Calculated properties

In experiments on Fe3Si (Fm-3m), the formation enthalpy is -81 kJ/mol, or -0.21 eV/atom. According to PBE, gupeiite (triiron silicide) has a formation energy from the elements of -0.30 eV/atom.

Experiment gives GaAl2N3 (alloy, P63mc) a band gap of 4.87 eV (film, optical transmittance and reflectance). According to r2SCAN, GaAl₂N₃ [Cm] (keeping the InAl₂N₃ lattice) has a calculated minimum direct band gap of 3.033 eV.

According to revTPSS, Rh₆AgNi [P-6m2] has a calculated band gap of 0.00 eV.

According to PBEsol, ordered Ta₁.₅Nb₀.₅O₅ [Pm] ((100) in-plane biaxial strain of +4.5%, no out-of-plane cell relaxation) has an energy relative to the unstrained structure of 87.48 meV per atom and a half-trace of the in-plane stress tensor (compression negative) of 20.58 GPa.

According to WC, ordered Mg₀.₅Zn₀.₅Ni [Fm-3m] has a DOS near E_F (about ±0.2 eV) of 0.585 states/eV per atom and an avg. Fermi velocity v_F of 4.545 10⁵ m/s.

At the PET-OMat-S (machine-learned potential) level, RuAg₂ [Fm-3m] shows a volume of 20.2 Å³/atom.

According to LAK, CuIn₂AsS₂ [I-4m2] (remark: doubtful: the gap is so narrow that the bands may be inverted) has a CBM effective mass of 0.07 m_0.

At the PBEsol level, a 2D form of WTaSe₂Te₂ shows a nearest-neighbor distance averaged over all atoms of 2.627 Å, a height difference Δz between the highest and lowest atoms of 4.013 Å, a cell length a of 3.291 Å, a lattice parameter b of 6.228 Å and a Ta-site bond length averaged over the 8 nearest neighbours of 2.747 Å.

According to r2SCAN, ordered NaTa₀.₅Nb₀.₅O₃ [Fm-3m] (-1% [110] uniaxial strain) has a volume of 12.3 Å³/atom.

At the PBEsol level, ordered ScGa₀.₅Al₀.₅S₃ [R3] (-1% [0001] uniaxial strain) shows an average transverse strain of 0.274 %.

At the PBE+U level, EuPdZn2In2 [Cmcm] shows a cell length a of 4.355 Å, a lattice parameter b of 17.30 Å and a length of lattice vector c of 7.117 Å.

According to optB88-vdW, ordered MoS₁.₅Se₀.₅ [Pmn2₁] (ε_biax = +3% in the (010) plane) has a calculated minimum direct band gap of 0.889 eV.

According to MACE-MPA-0 (machine-learned potential), ordered AgTa₀.₅Nb₀.₅S₃ [Pmc2₁] has a G_H of 11.89 GPa and an E_Hill of 30.30 GPa.

As measured, unstrained FeAl (Pm-3m) has a volume of 12.32 Å³/atom (diffraction). At the PBE level, FeAl [Pm-3m] (+0.8% biaxial strain in the (001) plane) shows a volume of 12.0 Å³/atom.

According to PBE, ordered In₀.₅Ga₀.₅N [Cm] (+0.5% [010] uniaxial strain) has a CBM effective mass of 0.05 m_0.

At the PBE level, HfTaN2 [P-6m2] (on the lattice of HfWN2) shows a DOS near E_F (about ±0.2 eV) of 0.465 states/eV per atom and an avg. Fermi velocity v_F of 3.766 10⁵ m/s.

In the lab, CaF2 (fluorite, Fm-3m) shows a highest zone-centre phonon of 323 cm⁻¹ (single crystal, 300 K, Raman spectroscopy). According to LDA, CaF₂ (calcium difluoride) [P4₂/mnm] (remark: without LO-TO splitting) has a highest phonon wavenumber at q = 0 (without LO–TO splitting) of 454 cm^-1.

At the HSE06@PBE level, SrSnO₂ [P2₁/m] shows a calculated band gap of 2.60 eV.

According to PBE, a 2D form of GaSbSe₂Te (remark: without LO-TO splitting) has a highest phonon wavenumber at q = 0 (without LO–TO splitting) of 210 cm^-1.

At the PET-OMat-S (machine-learned potential) level, B₄NPAs₂ [P-42m] shows a softest optical mode frequency at q = 0 (negative if unstable) of 203.6 cm^-1.

According to HSE06@PBE, GeSi3 [P2/m] has a calculated band gap of 1.06 eV.

At the r2SCAN level, ordered In₀.₇₅Ga₀.₂₅Te₀.₈₇₅S₀.₁₂₅ [Amm2] (+2% [100] uniaxial strain) (remark: doubtful: the gap is so narrow that the bands may be crossed or inverted) shows a calculated minimum direct band gap of 0.266 eV.

At the WC level, PbSi₃C₂Ge₂ [P3m1] shows a DOS near E_F (about ±0.2 eV) of 0.189 states/eV per atom.

According to rev-vdW-DF2, CuN2 [Cmcm] (at 20 GPa) has a cell length a of 2.942 Å, a lattice parameter b of 9.314 Å, a length of lattice vector c of 3.599 Å, a crystal density of 6.167 g/cm3, a nearest-neighbor distance averaged over all atoms of 1.865 Å and a N-site bond length averaged over the 4 nearest neighbours of 1.894 Å.